First-principles data

AuCd5 (No. 189), in the AuAg5 lattice | AM05 | electronic density of states near the Fermi level (within about 0.2 eV): 0.235 states/eV per atom
TaZn3 (No. 187), in the TaAu3 lattice | HSE06 | electronic density of states near the Fermi level (within about 0.2 eV): 0.431 states/eV per atom | average v_F: 5.805 10⁵ m/s
Nb2TaIr (P42/mmc) | r2SCAN-L | electronic density of states near the Fermi level (within about 0.2 eV): 0.589 states/eV per atom
K3AuO2 (No. 72) | LDA (remark: doubtful: the cell is unstable against strain in DFT) | G_H: 17.56 GPa | modulus of elasticity (Hill average): 46.74 GPa | ν_H: 0.331 | speed of sound (longitudinal, polycrystalline): 3.686 km s⁻¹ | transverse sound velocity v_t of the polycrystalline aggregate: 1.854 km s⁻¹ | elastic Debye temperature θ_D: 233.0 K
SrGa4O7 (No. 15), +0.8% uniaxial strain parallel to [001] | PBEsol | strain energy per atom: 0.386 meV/atom | uniaxial stress σ (positive in tension): 1.093 GPa
Ru6Ge2Si (P-6) | PBEsol | electronic density of states near the Fermi level (within about 0.2 eV): 0.816 states/eV per atom | G_H: 89.90 GPa | modulus of elasticity (Hill average): 240.4 GPa | elastic tensor component C11: 346.9 GPa | elastic tensor component C12: 227.3 GPa | elastic tensor component C13: 172.9 GPa
TiPt2Ni (No. 123) | RPA@PBEsol (remark: doubtful: it includes the strain energy of another functional's geometry) | E_f: -0.81 eV per atom
ordered CdSn0.5Si0.5N2 (No. 82) | PET-OMAD-S (machine-learned potential) | lowest optical-branch frequency at the BZ center (negative for an imaginary mode): 108.3 cm⁻¹
ordered InAs0.8Sb0.2 (No. 44) | PBEsol | lowest optical-branch frequency at the BZ center (negative for an imaginary mode): 37.34 cm⁻¹ | lattice thermal conductivity at room temperature, averaged over x, y and z: 11.06 W/mK | direction-averaged lattice contribution to the thermal conductivity at room temperature with every element isotopically pure: 11.08 W/mK
FrFeF6 (No. 148), in the FrOsF6 lattice | LDA | maximum site-projected spin moment: 2.243 μB
PtCoO2 (R-3m), at 15 GPa | HSE12s | calculated E_g: 0.00 eV [observed: PtCoO2 (delafossite 3R, R-3m) at ambient pressure: band gap 0 eV (metallic, no gap)]
CdZn5SSe5 (No. 6), in the MgZn5SSe5 lattice | r2SCAN | static dielectric constant: 9.3